BeO in F-43m; DFT (r2SCAN); V/N 6.8 Å³ per atom; vs expt.: BeO (P63mc): volume 6.90 Å³/atom (diffraction)
Sr7Mg16CrO24 in Cm; DFT (r2SCAN); V/N 12.2 Å³ per atom
Th$_2$Ge$_3$ in Immm; DFT (r2SCAN); V/N 24.3 Å³ per atom
ThTb$_3$C$_2$ in R-3m; vdW-DF3-opt2; V/N 22.9 Å³ per atom
NiMg$_3$O$_4$ in R-3m; r2SCAN+U; V/N 9.2 Å³ per atom
V$_2$CaCs$_2$O$_7$ in P2$_1$/c; r2SCAN+U; V/N 18.5 Å³ per atom
LiZnSb in F-43m; DFT (r2SCAN); V/N 21.3 Å³ per atom
GaLiS$_2$ in I-42d; r2SCAN+rVV10; V/N 19.7 Å³ per atom; vs expt.: GaLiS2 (Pna21): volume 19.90 Å³/atom (diffraction)